Simulation summary

intermetallic MgCd₂Y₄Ag (space group I4mm)
functional: PET-MAD-S 1.6 (machine-learned potential)
volume: 25.8 Å³ per atom

Y₄Sc₂O₉ (yttrium scandium oxide) (space group P2₁/c)
functional: DFT (r2SCAN)
volume: 14.4 Å³ per atom

In₂CoNiSb₂ (indium cobalt nickel antimonide) (space group R3m)
functional: DFT-PBEsol
volume: 19.3 Å³ per atom

BaSc₂S₃ (barium scandium sulfide) (space group P3̄m1)
functional: DFT (r2SCAN)
volume: 21.5 Å³ per atom

SSe₄Te₃Ti₂Zr₂ (space group Pm)
functional: rev-vdW-DF2
volume: 25.0 Å³ per atom

BrI₂Li₃ (space group Imm2)
functional: r²SCAN+rVV10
volume: 29.4 Å³ per atom

tetragonal OSZr (space group P4/nmm)
functional: rev-vdW-DF2
volume: 13.7 Å³ per atom
experimental value: OSZr (P213): volume 15.40 Å³/atom (diffraction)

Pb3GeSn8S8Te2Se2 (space group Cm)
functional: DFT (r2SCAN)
volume: 28.9 Å³ per atom

N₂TeU₂ (space group I4/mmm)
functional: DFT-PBEsol
volume: 18.1 Å³ per atom
experimental value: volume 19.80 Å³/atom (diffraction)

CeIS (space group Pbca)
functional: DFT-PBEsol
volume: 28.9 Å³ per atom
experimental value: volume 30.90 Å³/atom (diffraction)

Ca2SiTe4 (space group Cmmm)
functional: DFT-PBEsol
volume: 33.1 Å³ per atom

Pb2Sn4CdHgTe8 (space group Fmmm)
functional: DFT-PBEsol
volume: 30.6 Å³ per atom

intermetallic La₂Ru₃Ni (space group R3̄m)
functional: DFT (r2SCAN)
volume: 18.2 Å³ per atom

intermetallic HfLiAu₃Hg (space group Cm)
functional: DFT (r2SCAN)
volume: 18.4 Å³ per atom

SrZnO₂ (strontium zinc oxide) (space group Pnma)
functional: DFT (r2SCAN)
volume: 13.7 Å³ per atom
experimental value: volume 13.90 Å³/atom (diffraction)

AlGa₂InPSb₃ (space group Pm)
functional: DFT-PBEsol
volume: 27.9 Å³ per atom

Co (space group P6/mmm)
functional: MACE-MPA-0 (machine-learned potential)
volume: 11.2 Å³ per atom
experimental value: Co (Fm-3m): volume 11.17 Å³/atom (diffraction)

Cd₅ZnSe₆ (cadmium zinc selenide) (space group P31m)
functional: DFT (r2SCAN)
volume: 27.8 Å³ per atom

TiS₅ (titanium sulfide) (space group Cmcm)
functional: MACE-MPA-0+D3(BJ) (machine-learned potential)
volume: 20.5 Å³ per atom

Ba₂O₂S₂Si (space group P2₁/m)
functional: DFT-PBEsol
volume: 21.3 Å³ per atom

Sr₄Zn₃HgO₈ (strontium zinc mercury oxide) (space group R3̄m)
functional: SG4
volume: 19.1 Å³ per atom

Ag₂Ga₂SSe₃ (space group C2)
functional: DFT (LDA)
volume: 22.7 Å³ per atom

CGaTi₂ MAX phase
functional: DFT-PBEsol
volume: 13.3 Å³ per atom

ordered MgS₀.₂Se₀.₈ (space group Imm2)
functional: hybrid DFT (HSE06)
volume: 25.5 Å³ per atom